Calculations on Chevrel-phase Mo3Se4 with r2SCAN meta-GGA yield an average volume per atom of 22.2 Å^3/atom. Measurements on Mo3Se4 (R-3) find a volume of 21.06 Å³/atom (diffraction).

Calculations on BePb2STe2 in I4/mmm (under 4.5 GPa) with r2SCAN meta-GGA yield an average volume per atom of 27.2 Å^3/atom.

Calculations on In2HgO4 in Fd-3m with r2SCAN meta-GGA yield an average volume per atom of 14.4 Å^3/atom.

With GGA-PBEsol, we obtain for Cs2NbI6 in Fm-3m (-1.2% biaxial strain in the (110) plane) an average volume per atom of 39.9 Å^3/atom.